Experimentally, SiO2 (phase not stated) at ambient pressure has a band gap of 9.0 eV (indirect). SiO2 (space group P6322) (at 6 GPa) was studied in HSE06@PBE, where its calculated energy gap equals 7.45 eV. the Sr-Pt-Zn compound SrPtZn (space group Ima2) was studied in LDA, where its calculated energy gap equals 0.00 eV. Within GW (G0W0@PBE), MgZnCl4 (space group P-4m2) is found to have a calculated energy gap of 6.73 eV. In experiments on unstrained Ag (phase not stated), the band gap is 0 eV (a metal, no gap). Within SCC-DFTB (tight binding), 4H-Ag (+4.5% shear, axes [0001] and [11-20]) is found to have a calculated energy gap of 0.00 eV. Within LAK, Zn2TiGeO6 (space group R3) is found to have a calculated energy gap of 3.25 eV. Measurements on BP (zinc blende, F-43m) at ambient pressure find a band gap of 2.0 eV. BP (space group P63/mmc) (at 3 GPa) was studied in LDA, where its calculated energy gap equals 0.00 eV. tungsten molybdenum nitride (W6MoN7) (space group P-6m2) (+2% (11-20) biaxial strain) was studied in PBE, where its calculated energy gap equals 0.00 eV. As measured, unstrained CuGa0.5Al0.5O2 (alloy, R-3m) has a band gap of 2.84 eV (optical absorption). Within PBE0, ordered CuGa0.5Al0.5O2 (space group P-3m1) (+3% (0001) biaxial strain) is found to have a calculated energy gap of 3.25 eV. cubic spinel In2ZnO4 was studied in HSE06@PBE, where its calculated energy gap equals 2.90 eV. Within PBE, CoAl3 (space group P42/mnm) is found to have a calculated energy gap of 0.00 eV. Within HSE06@PBE, Al2InAs2Sb (space group Imm2) is found to have a calculated energy gap of 1.27 eV. the Mg-Au-Pb-Sn compound MgAu2PbSn2 (space group R3m) was studied in LDA, where its calculated energy gap equals 0.00 eV. Within PBEsol0, ScGaBN3 (space group P3m1) is found to have a calculated energy gap of 3.94 eV. Within r2SCAN, ZnN4H8Br2 (space group C2/m) (+1% (001) biaxial strain) is found to have a calculated energy gap of 4.96 eV. nickel aluminum antimonide (Ni2AlSb) (space group P4mm) (+3% biaxial strain in (100), no Poisson relaxation) was studied in PBE, where its calculated energy gap equals 0.00 eV. In the lab, unstrained CaS (Fm-3m) shows a band gap of 4.4 eV (indirect). Within PBE0, rock-salt CaS (+1.5% biaxial strain in (001), no Poisson relaxation) is found to have a calculated energy gap of 4.22 eV. Within LAK, GaB4P5 (space group Cm) (+2.4% biaxial strain in (001), no Poisson relaxation) is found to have a calculated energy gap of 1.07 eV. ordered Cd0.75Zn0.25S0.75Se0.25 (space group R3m) (+0.8% (10-10) biaxial strain) was studied in revTPSS, where its calculated energy gap equals 1.22 eV. Measurements on InTe (I4/mcm) find a band gap of 0.22 eV (polycrystal, optical absorption). Within HSEsol, indium telluride (InTe) (space group R3m) is found to have a calculated energy gap of 0.75 eV. Within r²SCAN+D3(BJ), AlB2N2P (space group Cm) (+0.5% (001) biaxial strain) is found to have a calculated energy gap of 0.44 eV. ordered Ta0.25Nb0.75C (space group C2/m) was studied in revTPSS, where its calculated energy gap equals 0.00 eV. Within r2SCAN, Ag5CdAl2 (space group Pmm2) is found to have a calculated energy gap of 0.00 eV. Within PBEsol, Ir15Al4 (space group P4/mmm) is found to have a calculated energy gap of 0.00 eV. HfZrO4 (space group P-4m2) (-3% biaxial strain in the (001) plane) was studied in HSE06@PBE, where its calculated energy gap equals 6.26 eV.